r²SCAN-L gives GaNi2Mn (P4/mmm) a magnetic moment of 1.14 μB/atom. Experimentally, GaNi2Mn (Fm-3m) has a saturation moment per atom of 1.05 μB.

WC predicts that PtCo4 (I4/m) has a magnetic moment of 1.41 μB/atom.

r²SCAN+rVV10 predicts that NiPt7 (Fm-3m) (+2% biaxial (001) strain at constant perpendicular cell length) (remark: doubtful) has a magnetic moment of 0.44 μB/atom.

DFT (PBEsol) gives Ni2CoPt6Cd3 (C2/m) a magnetic moment of 0.35 μB/atom.

r²SCAN+rVV10 predicts that InCoMn2 (F-43m) (-1.5% biaxial (111) strain at constant perpendicular cell length) (remark: not the ground state) has a magnetic moment of 2.02 μB/atom. Experimentally, unstrained InCoMn2 (F-43m) has a saturation moment per atom of 0.475 μB (polycrystal, 5 K, SQUID).

TPSS predicts that iron monoaluminide (FeAl) (Imma) (external pressure of 6 GPa) (remark: doubtful: the cells may differ in a second way, such as a distortion that only some of them made, so their differences needn't come from the stated change) has a magnetic moment of 0.76 μB/atom.

r2SCAN meta-GGA predicts that Fe3Mn5 (R32) (remark: doubtful) has a magnetic moment of 1.36 μB/atom.

HSE06 hybrid DFT gives Co5MnP (P4/mmm) a magnetic moment of 1.73 μB/atom.

r2SCAN meta-GGA predicts that V4Ni5ZnO16 (C2/m) has a magnetic moment of 0.38 μB/atom.

HSE06 hybrid DFT predicts that FeRbSe2 (C2/c) (+1.6% biaxial (010) strain at constant perpendicular cell length) has a magnetic moment of 0.00 μB/atom.

AM05 predicts that GaCo2Y3 (P4/mmm) (ε_biax = -2.25% in the (001) plane) has a magnetic moment of 0.15 μB/atom.

PBEsol+SOC predicts that GaCoMn2 (F-43m) (ε_biax = +1.2% in the (001) plane) has a magnetic moment of 1.82 μB/atom. As measured, unstrained GaCoMn2 (F-43m) has a saturation moment per atom of 0.505 μB (polycrystal, SQUID magnetometry at 5 K in 5 T).

HSE06 hybrid DFT predicts that InMn2AgTe4 (I-42m) has a magnetic moment of 0.00 μB/atom.

PBEsol+SOC predicts that Pt2FeCr (I-4m2) has a magnetic moment of 0.10 μB/atom.

r2SCAN meta-GGA predicts that Al3Co4Fe (P4/mmm) has a magnetic moment of 0.68 μB/atom.

r²SCAN+rVV10 gives ZrNiO3 (R-3) a magnetic moment of 0.40 μB/atom.

PBEsol+U gives HgCdCuAs2O8 (P1) a magnetic moment of 0.08 μB/atom.

DFT-LDA predicts that HgNi (Pm-3m) (on the lattice of AuNi) has a magnetic moment of 0.00 μB/atom.

LDA (VWN) gives PtVS3Se (P3m1) a magnetic moment of 0.17 μB/atom.

r2SCAN meta-GGA predicts that FeCoO3 (R3c) has a magnetic moment of 0.40 μB/atom.

r²SCAN+SOC gives ZnCo3C (Pm-3m) a magnetic moment of 0.75 μB/atom.

HISS predicts that Co2IrNi (F222) (remark: doubtful: the cell isn't fully relaxed) has a magnetic moment of 1.61 μB/atom.

TM gives CoNbTiSi2 (I-4m2) (external pressure of 7.5 GPa) a magnetic moment of 0.39 μB/atom.

OFR2 predicts that L10 iron platinum (P4/mmm) (external pressure of 6 GPa) has a magnetic moment of 1.62 μB/atom. Experiment gives FePt (P4/mmm) at ambient pressure a net moment of 1.7 μB/atom.

HSE06 hybrid DFT gives GaMn (Cmcm) a magnetic moment of 1.93 μB/atom.

mBEEF gives IrFe3Sc2 (R-3m) a magnetic moment of 1.06 μB/atom.

PBEsol+SOC predicts that CuNi2Co (R-3m) has a magnetic moment of 0.67 μB/atom.

HSE06 hybrid DFT predicts that RhNiF6 (R-3) (ε_biax = +2.4% in the (0001) plane) has a magnetic moment of 0.38 μB/atom.

r2SCAN meta-GGA predicts that Cu2Ni3Co (P2/m) has a magnetic moment of 0.61 μB/atom.

HSE06 hybrid DFT predicts that RhCo3 (Pm-3m) (with the lattice vectors of Ir3Rh) (remark: doubtful: the run may have ended in a false, metastable or unconverged electronic or spin state) has a magnetic moment of 1.81 μB/atom.

HSE06 hybrid DFT gives AuFeF6 (R-3) (ε_biax = +0.8% in the (10-10) plane) a magnetic moment of 0.38 μB/atom.

rVV10 gives Mo3SSe3Te2 (P3m1) (on the lattice of Zr3SSe3Te2) a magnetic moment of 0.23 μB/atom.